Computed values

At the MACE-MPA-0 (machine-learned potential) level, HfTiN2 (space group P3m1) (+1% uniaxial strain along [1-100], other dimensions held) shows a strain energy Es of 1.472 meV/atom and a σ (uniaxial, tension positive) of 4.374 GPa.
At the PBEsol level, 2H-GaSb (at 4 GPa) shows a volume change of -6.429 %.
According to r2SCAN, WMoN2 (space group P-3m1) (+1.5% uniaxial strain along [0001], other dimensions held) has an electronic density of states near the Fermi level (within about 0.2 eV) of 0.448 states/eV per atom and a Fermi-surface average of vF of 7.356 10⁵ m/s.
According to optB88-vdW, GeSe2 (space group P-3m1) has an elastic constant C13 of 23.28 GPa, an elastic constant C33 of 22.65 GPa, an elastic constant C44 of 8.52 GPa and a Poisson's ratio νH in the Hill approximation of 0.300.
At the PBE level, rock-salt TaC (space group Fm-3m) (-2.4% biaxial strain in the (001) plane, other dimensions held) shows a mean NN distance of 2.186 Å, a minimum first-shell coordination distance d_min of C of 2.186 Å and a maximum first-shell bond length around carbon of 2.239 Å.
At the PBE level, CoCu (space group R-3m) (at 12 GPa) shows a magnetic moment of 0.76 μB/atom.
At the vdW-DF-cx level, spinel CdCr2S4 (spins ferromagnetic) shows a volume of 18.9 Å3/atom. When CdCr2S4 (Fd-3m) is measured, the volume is 19.05 Å³/atom (diffraction).
According to PBEsol, ε-TiH2 (space group I4/mmm) has a volume of 7.0 Å3/atom. Experiment gives TiH2 (I4/mmm) a volume of 7.25 Å³/atom (diffraction).